ScFe4Ge2 (P42/mnm) was studied in DFT (r2SCAN), where its volume equals 14.2 Å3/atom.
ThNi (Cmcm, #63) was studied in DFT (r2SCAN), where its volume equals 21.6 Å3/atom. Experimentally, ThNi (Pnma) has a volume of 21.61 Å³/atom (diffraction).
CaH2 (Fm-3m, #225) was studied in DFT (r2SCAN), where its volume equals 13.2 Å3/atom. When CaH2 (Pnma) is measured, the volume is 12.23 Å³/atom (293 K, diffraction).
Cu2InAlSe3S (P1) was studied in DFT (r2SCAN), where its volume equals 22.2 Å3/atom.
Within DFT (r2SCAN), cubic Li2S is found to have a volume of 15.4 Å3/atom. Experimentally, Li2S (Fm-3m) has a volume of 15.62 Å³/atom (diffraction).
Within r2SCAN+U, AgCoF6 (P-1) is found to have a volume of 12.3 Å3/atom.
ZrMnB4 (Pbam, #55) was studied in DFT (r2SCAN), where its volume equals 8.9 Å3/atom.
A15 Nb3Pt (Pm-3n) was studied in DFT (r2SCAN), where its volume equals 17.3 Å3/atom. Experiment gives Nb3Pt (Pm-3n) a volume of 16.96 Å³/atom (diffraction).